DFT results

According to HSE06, CoSn2 (Fm-3m) (-0.5% biaxial strain in the (001) plane) (remark: without LO-TO splitting) has a highest zone-center phonon of 198 cm⁻¹.
According to r2SCAN, orthorhombic Pt2CsFr3H4 (Amm2, no. 38) (-1.5% (100) biaxial strain) (remark: without LO-TO splitting) has a highest zone-center phonon of 2005 cm⁻¹.
In the lab, unstrained GaAs (F-43m) shows a highest zone-centre phonon of 268.2 cm⁻¹ (far-infrared ellipsometry). According to bond-order (force field), SC16 GaAs (+2.25% (111) biaxial strain) (remark: without LO-TO splitting) has a highest zone-center phonon of 310 cm⁻¹.
According to PBEsol, AuZn2Ge (P63/mmc) (remark: without LO-TO splitting) has a highest zone-center phonon of 200 cm⁻¹.
At the r2SCAN level, trigonal Cd2MgO3 (P-3m1, no. 164) (remark: without LO-TO splitting) shows a highest zone-center phonon of 522 cm⁻¹.
At the PET-OMAD-S (machine-learned potential) level, hexagonal AuTi6Te2 (P-62m, no. 189) (remark: without LO-TO splitting) shows a highest zone-center phonon of 291 cm⁻¹.
At the PET-OMat-S (machine-learned potential) level, Sn4PbS2Se3 (Imm2) (at 3 GPa) (remark: without LO-TO splitting) shows a highest zone-center phonon of 197 cm⁻¹.
According to r2SCAN, monoclinic NbPb2YO6 (C2/m, no. 12) (remark: without LO-TO splitting) has a highest zone-center phonon of 770 cm⁻¹.
According to PBEsol, orthorhombic TiNbC (Pmmn, no. 59) (remark: without LO-TO splitting) has a highest zone-center phonon of 675 cm⁻¹.
Measurements on unstrained SiP (Cmc21) find a highest zone-centre phonon of 554 cm⁻¹ (polarised Raman). According to PET-MAD-S 1.6+D3(BJ) (machine-learned potential), SiP (C2/m) (+3% uniaxial strain along [010], other dimensions held) (remark: without LO-TO splitting) has a highest zone-center phonon of 518 cm⁻¹.
At the PBEsol level, marcasite IrN2 (remark: doubtful; without LO-TO splitting) shows a highest zone-center phonon of 942 cm⁻¹.
At the r2SCAN level, orthorhombic AlPt2CaSr (Imm2, no. 44) (remark: without LO-TO splitting) shows a highest zone-center phonon of 333 cm⁻¹.
According to r2SCAN, tetragonal Sn2Au2Ca (I4/mmm, no. 139) (remark: without LO-TO splitting) has a highest zone-center phonon of 190 cm⁻¹.
According to r2SCAN, monoclinic Sn5Ge4Si3 (Cm, no. 8) (remark: without LO-TO splitting) has a highest zone-center phonon of 386 cm⁻¹.
According to PBEsol, cubic GaPdHf2 (Fm-3m, no. 225) (remark: without LO-TO splitting) has a highest zone-center phonon of 172 cm⁻¹.
At the LDA level, TlScF6 (R-3) (at 15 GPa) (remark: doubtful: it relaxed to a cell whose proportions differ from the given one's by over 8%; without LO-TO splitting) shows a highest zone-center phonon of 610 cm⁻¹.
At the r2SCAN level, monoclinic W2TaS4 (C2/m, no. 12) (remark: without LO-TO splitting) shows a highest zone-center phonon of 402 cm⁻¹.
According to r2SCAN, orthorhombic In3VNb2Hf6 (Cmmm, no. 65) (remark: doubtful; without LO-TO splitting) has a highest zone-center phonon of 197 cm⁻¹.
At the rVV10 level, O1-NiO2 (P-3m1, no. 164) (applied [11-20]–[0001] shear of +4.5%) (remark: doubtful: it relaxed to a cell whose proportions differ from the given one's by over 8%; without LO-TO splitting) shows a highest zone-center phonon of 617 cm⁻¹.
According to LDA, WMo3S8 (P-6m2) (remark: without LO-TO splitting) has a highest zone-center phonon of 475 cm⁻¹.
At the MACE-MPA-0 (machine-learned potential) level, Ta6AlGa (Pm-3) (remark: without LO-TO splitting) shows a highest zone-center phonon of 127 cm⁻¹.
According to PBEsol, monoclinic Au2MgSiSSe3 (Cm, no. 8) (remark: without LO-TO splitting) has a highest zone-center phonon of 428 cm⁻¹.
According to r2SCAN, triclinic Al2BeTe3Se (P1, no. 1) (remark: without LO-TO splitting) has a highest zone-center phonon of 457 cm⁻¹.
According to LDA, rhombohedral PbZnPAs (R3m, no. 160) (remark: without LO-TO splitting) has a highest zone-center phonon of 307 cm⁻¹.
At the r2SCAN level, tetragonal SnInZn (P4/nmm, no. 129) (remark: without LO-TO splitting) shows a highest zone-center phonon of 162 cm⁻¹.
At the PET-OMat-S (machine-learned potential) level, cubic Ni4PtNb (F-43m, no. 216) (remark: without LO-TO splitting) shows a highest zone-center phonon of 408 cm⁻¹.
As measured, unstrained Ga2S3 (Cc) has a highest zone-centre phonon of 407 cm⁻¹ (powder, Raman scattering). According to r2SCAN, hexagonal Ga2S3 (P61, no. 169) (+2% (0001) biaxial strain) (remark: without LO-TO splitting) has a highest zone-center phonon of 402 cm⁻¹.
At the MACE-MPA-0 (machine-learned potential) level, HfTiNiSi3 (Amm2) (remark: without LO-TO splitting) shows a highest zone-center phonon of 317 cm⁻¹.
At the SevenNet-0 (machine-learned potential) level, tetragonal Cu2CaSiS4 (I-42m, no. 121) (remark: without LO-TO splitting) shows a highest zone-center phonon of 467 cm⁻¹.
According to HSE12, tetragonal CdSe (P42/mnm, no. 136) (applied [110]–[001] shear of +2.4%) (remark: without LO-TO splitting) has a highest zone-center phonon of 192 cm⁻¹.
According to r2SCAN, trigonal Al2SrSi2O8 (P-3, no. 147) (remark: without LO-TO splitting) has a highest zone-center phonon of 1184 cm⁻¹.
At the r2SCAN level, Sc3Sn (P63/mmc) (remark: without LO-TO splitting) shows a highest zone-center phonon of 252 cm⁻¹.